According to evGW0@r²SCAN, BS (P-3m1) has a computed smallest direct gap of 4.905 eV.
At the LDA level, wurtzite AlAs (P63mc) (-1.2% uniaxial strain along [0001]) shows a computed smallest direct gap of 1.575 eV. Experimentally, unstrained AlAs (F-43m) has a smallest direct gap of 3.02 eV (298 K, at zone centre).
According to PBEsol, BaPb₃O₄ (I4mm) (uniaxial [100] strain of +1.5%, laterally clamped) has a computed smallest direct gap of 1.995 eV.
At the HISS level, iodine(III) chloride (P1̄) (at a pressure of 4 GPa) shows a computed smallest direct gap of 3.149 eV.
According to evGW@r²SCAN, Cs₂Cd₂SSe₂ (C2/m) has a computed smallest direct gap of 3.025 eV.
According to HSE06, Pb3Sn2Se4Te (R3m) has a computed smallest direct gap of 0.393 eV.
According to LDA, RbLi2SbBr6 (R-3) (-1.6% biaxial strain in the (0001) plane) has a computed smallest direct gap of 2.989 eV.
At the HSE06 level, wurtzite boron monophosphide (ε_biax = -2% in the (0001) plane) shows a computed smallest direct gap of 3.737 eV. When BP (F-43m) is measured, the smallest direct gap is 4.25 eV (film, photo- and electroreflectance).